Calculated properties

Crystal	Space group	System	Theory	Remark	Result	observed
Al₃SbAs₂	P3m1	-4.5% equibiaxial strain in (0001)	DFT (PBE)	-	volume per atom 24 Å³/atom	-
BeCd₂HgTe₄	Pm	+1.5% equibiaxial strain in (010)	AM05	-	electron effective mass m* 0.06 m₀	-
BC₂N	Pmm2	+4.5% strain applied along the [010] axis	PBE+D3	-	frequency of the lowest Γ-point optical mode (negative values denote imaginary frequencies) 533.2 cm-1; relative permittivity εr (electronic contribution, averaged over directions) 6.072	-
NaLiTaNbO₆	C2	+2% biaxial (100) strain at constant perpendicular cell length	DFT (PBE)	doubtful	electron effective mass m* 3.32 m₀	-
CoPdSi₂	P2₁	-	DFT (PBEsol)	-	shortest bond length from Si to its first coordination sphere 2.344 Å; largest Si–ligand distance in the first coordination shell 2.985 Å	-
InAl₃O₆	Cm	+1% biaxial (001) strain at constant perpendicular cell length	DFT (PBE)	-	electron effective mass m* 0.33 m₀	-
MgZnO2	P-6m2	-	MACE-MPA-0 (machine-learned potential)	-	bulk modulus 140 GPa	-
ZrWMo₂N₄	P2/m	under an applied pressure of 1.5 GPa	AM05	-	electronic density of states near the Fermi level (within about 0.2 eV) 0.430 states/eV per atom	-
K₂WAuF₆	Fm-3m	-	DFT (PBE)	doubtful: a missing or small moment may come from starting with too little spin, or none	electronic density of states near the Fermi level (within about 0.2 eV) 1.280 states/eV per atom	-
In3As2Sb	Cm	-	PBE+D4	-	calculated band-gap energy 0.0 eV	-
Ga₂PSb	P-4m2	constrained to the In₂PSb lattice	DFT (PBEsol)	doubtful	elastic constant C44 28.74 GPa; polycrystalline Poisson's ratio ν (Hill average) 0.034; isotropic aggregate VP 3.644 km/s; transverse acoustic velocity vT in polycrystalline form 2.530 km/s; elastic-constant Debye temperature TD 264.2 K	-
SnGe₃	P3m1	-	DFT (PBEsol)	-	unit-cell parameter a 4.165 Å; unit-cell parameter c 13.68 Å; density 5.439 g/cm³; nearest-neighbor distance averaged over all atoms 2.522 Å; shortest bond length from Sn to its first coordination sphere 2.593 Å; largest Sn–ligand distance in the first coordination shell 2.663 Å	-
LuRu3B2	P6/mmm	-1.5% biaxial strain in the (0001) plane	PET-OMat-S (machine-learned potential)	-	volume per atom 13 Å³/atom	unstrained LuRu3B2 (P6/mmm): volume 12.88 Å³/atom (diffraction)
Ba₂ZrSnO₆	P4/mmm	-	WC	-	harmonic mean of the directional hole effective masses 1.256 m₀	-
InGa2BN4	P3m1	-	r2SCAN meta-GGA	-	unit-cell parameter a 3.137 Å; unit-cell parameter c 10.36 Å; density 6.039 g/cm³; nearest-neighbor distance averaged over all atoms 1.822 Å	-
Ti3Ge2Si	P63/mmc	-	DFT (PBE)	-	density 5.061 g/cm³; nearest-neighbor distance averaged over all atoms 2.582 Å; unit-cell parameter a 3.566 Å; unit-cell parameter c 18.89 Å; average nearest-neighbor distance at the 6-coordinate Ge site 2.581 Å	-
Y2FeO4	I4/mmm	at 4 GPa	PW91	-	electronic density of states near the Fermi level (within about 0.2 eV) 0.350 states/eV per atom	-
Au₃NiSn₄	P-3m1	-	DFT (PBEsol)	-	electronic density of states near the Fermi level (within about 0.2 eV) 0.352 states/eV per atom	-
CaHfAs₂	R-3m	-	MACE-MPA-0 (machine-learned potential)	-	volume per atom 23 Å³/atom	-
K₂PdPbO₄	I-4m2	constrained to the Ag₂PdPbO₄ lattice	DFT (PBEsol)	-	nearest-neighbor distance averaged over all atoms 2.174 Å; average nearest-neighbor distance at the 4-coordinate K site 2.316 Å	-
Hf4ZrN5	I4/mmm	-	PET-MAD-S 1.6 (machine-learned potential)	-	volume per atom 12 Å³/atom	-
MoSe₂ (molybdenum(IV) selenide)	-	ultrathin sheet, constrained to the MoS₂ lattice	DFT (PBE)	without LO-TO splitting	highest phonon wavenumber at q = 0 (without LO–TO splitting) 352 cm-1	-
stannite-type copper zinc tin selenide	-	-	r2SCAN meta-GGA	-	volume per atom 23 Å³/atom	volume 22.93 Å³/atom (diffraction)
GaAl₃O₆	R3	+2.4% equibiaxial strain in (0001)	PBE+D3	-	calculated band-gap energy 4.0 eV	GaAl3O6 (alloy, R-3c): band gap 7.88 eV (film, XPS energy-loss onset)
K2PtBr4	P4/mmm	+2.4% biaxial strain in the (001) plane	PET-OMat-S (machine-learned potential)	-	energy difference ΔE with respect to the unstrained lattice 2.868 meV per atom; mean in-plane stress (negative in compression) 0.502 GPa	-
TiMo₂SnS₈	C2/m	-	r2SCAN meta-GGA	-	electronic density of states near the Fermi level (within about 0.4 eV) 0.476 states/eV per atom	-
Cu₆SeS₅	P3m1	under an applied pressure of 4.5 GPa	DFT (PBE)	-	unit-cell parameter a 3.767 Å; unit-cell parameter c 16.41 Å; density 5.109 g/cm³; nearest-neighbor distance averaged over all atoms 2.212 Å; shortest bond length from Cu to its first coordination sphere 2.186 Å; largest Cu–ligand distance in the first coordination shell 2.352 Å	-
MoCoSi	P-62m	-1.5% strain applied along the [11-20] axis	DFT (PBE)	-	electronic density of states near the Fermi level (within about 0.2 eV) 1.149 states/eV per atom; energy difference ΔE with respect to the unstrained lattice 2.608 meV per atom; uniaxial stress (tension positive) -4.145 GPa	-
Sn₂GeTe₃S₂Se	P3m1	constrained to the Sn₂PtTe₃S₂Se lattice	HSE06 hybrid DFT	-	calculated band-gap energy 0.0 eV	-
CoAuAg₆In₄	Cm	-	DFT (PBEsol)	-	electronic density of states near the Fermi level (within about 0.4 eV) 0.515 states/eV per atom; degree of spin polarisation around EF -35.12 %; largest local spin magnetic moment μ_spin 1.078 μB	-
ZnHgSSe	P3m1	under an applied pressure of 0.5 GPa	DFT (PBE)	-	calculated Eg (direct) 0.205 eV	-
PdCr₂RuP₄	P-3m1	+1.2% equibiaxial strain in (0001)	MACE-MPA-0 (machine-learned potential)	-	volume per atom 13 Å³/atom	-